At the HSE06 level, SbNbO4 (space group Cmc21) (under biaxial strain of -1.6% in the (001) plane) shows a theoretical bandgap of 3.3 eV. When unstrained SbNbO4 (Pna21) is measured, the band gap is 3.1 eV (powder, diffuse reflectance). According to TM, Zr4GaN3 (space group Pm-3m) has a theoretical bandgap of 0.0 eV. At the v2-sregTM level, V2Ni (space group P-3m1) shows a theoretical bandgap of 0.0 eV. According to BEEF-vdW, Co3Ag2Cu (space group C2/m) has a theoretical bandgap of 0.0 eV.